Computed values

Formula & Symmetry & Case & Functional & Remark & Result & observed \\
\hline
Pt2Al3 & P-3m1 & -2.4% uniaxial strain along [0001] & DFT (PBEsol) & - & average volume per atom 15.7 Å³/atom & - \\
Sr3SiO & Pnma & +2.25% shear strain between [100] and [010] & r2SCAN meta-GGA & - & avg. NN distance r$_{NN}$ 2.683 angstrom; shortest Si–neighbor distance in the first coordination shell 3.185 angstrom; largest Si–ligand distance in the first coordination shell 3.587 angstrom & - \\
orthorhombic Al1 As4 In4 Sb1 & Imm2 & - & r2SCAN meta-GGA & - & lowest ω$_{opt}$(Γ) (< 0 if imaginary) 37.41 1/cm & - \\
rhombohedral thallium(I) oxide & R$\bar{3}$m & - & rev-vdW-DF2 & doubtful & CBM effective mass 0.16 m0 & - \\
sillenite Bi$_{12}$TiO$_{20}$ & - & - & r2SCAN meta-GGA & - & average volume per atom 16.2 Å³/atom & volume = 16.09 Å³/atom (293 K, diffraction) \\
K2NiF4-type dicalcium silicate & - & - & DSH & - & calculated VBM–CBM gap 7.81 eV & - \\
IrGe & Pnma & - & SOGGA & - & R at 589 nm 43.01 %; n(589 nm) 3.596; k at 589 nm 2.029; n(193 nm) 2.408; k at 193 nm 2.559 & - \\
triclinic Cs1 Se3 & P$\bar{1}$ & [001] axis strained uniaxially by +2.4% & DFT (PBEsol) & - & orientationally averaged effective hole mass (harmonic average) 1.908 m0 & - \\